DFT results

Q: What does PBEsol give for BiPb2TaO6 in Pmm2 (remark: without LO-TO splitting)?
A: The highest optical phonon frequency at Γ is 817 cm^-1.

Task: estimate the PET-OMAD-S (machine-learned potential) result for TaWMo2N4 in Pmm2.
Answer: polycrystalline shear modulus in the Voigt-Reuss-Hill approximation 146.7 GPa, isotropic Young's modulus in the Voigt–Reuss–Hill (VRH) scheme 384.4 GPa, Voigt-Reuss-Hill Poisson ratio ν_VRH 0.310, longitudinal acoustic velocity (polycrystalline average) 6.516 km/s, S-wave velocity of the polycrystalline material 3.419 km/s and elastic Debye temperature θ_D 526.1 K

Q: What does rev-vdW-DF2 give for CdPbSSe in R3m?
A: The mean atomic volume is 24.7 Å³ per atom.

Task: estimate the PET-MAD-S 1.6 (machine-learned potential) result for PbKIClBr in Pmmm (remark: without LO-TO splitting).
Answer: highest optical phonon frequency at Γ 145 cm^-1

Q: What does HSE06 give for V3MoO8 in C2/m?
A: The largest single-site spin moment (m_max) is 1.707 μ_B.

Q: What does TPSS give for MoNb in Cmmm (under +1.5% shear between [010] and [100])?
A: The electronic density of states near the Fermi level (within about 0.2 eV) is 0.638 states/eV per atom and the mean carrier speed at the Fermi energy is 7.461 10⁵ m/s.

Task: estimate the r²SCAN result for HfTaC2 in P4/mmm.
Answer: calculated density 13.59 g/cm^3, avg. NN distance r_NN 2.267 Å, length of lattice vector a 3.215 Å, lattice parameter c 4.534 Å and mean Ta-site bond distance (CN = 6) 2.271 Å
As measured, Ta0.5Hf0.5C (alloy, rock salt, Fm-3m) has a density of 13.6 g/cm³ (X-ray diffraction).

Q: What does MACE-MPA-0 (machine-learned potential) give for Cd3O2S in P-3m1?
A: The mean atomic volume is 15.8 Å³ per atom.

Q: What does SevenNet-0 (machine-learned potential) give for Fe4TiLaSi4 in C2/m?
A: The mean atomic volume is 14.4 Å³ per atom.

Q: What does PBEsol give for V3Nb3S8 in Pm (biaxially strained by -1.2% in the (100) plane)?
A: The largest S–ligand distance in the first coordination shell is 2.597 Å and the relative change in the (100) interplanar spacing is 1.028 %.

Q: What does MACE-MPA-0 (machine-learned potential) give for Sn2PbAu2Li in R3m?
A: The polycrystalline shear modulus in the Voigt-Reuss-Hill approximation is 13.22 GPa, the isotropic Young's modulus in the Voigt–Reuss–Hill (VRH) scheme is 36.30 GPa, the elastic stiffness c11 is 67.01 GPa, the elastic stiffness c12 is 36.91 GPa, the elastic stiffness c13 is 40.11 GPa and the elastic stiffness c33 is 61.10 GPa.

Q: What does PET-OMAD-S (machine-learned potential) give for ZnCd2SeTe2 in P3m1 (biaxially strained by +1.5% in the (0001) plane) (remark: without LO-TO splitting)?
A: The highest optical phonon frequency at Γ is 186 cm^-1.

Q: What does MACE-MPA-0 (machine-learned potential) give for Mn5C2 in C2/c?
A: The mean atomic volume is 9.0 Å³ per atom.
Experiment gives it a volume of 9.66 Å³/atom (298 K, diffraction).

Task: estimate the rev-vdW-DF2 result for InAgClBr in Amm2 (uniaxially strained by -1% along [100]).
Answer: effective mass of electrons 0.39 m_e

Task: estimate the r²SCAN result for Ti2HfBa3O9 in Pmm2 (biaxially strained by +1.2% in the (100) plane).
Answer: effective mass of electrons 0.91 m_e

Q: What does MS2 give for Bi4MoFeCa2 in P-4m2?
A: The net magnetization is 0.39 μB/atom.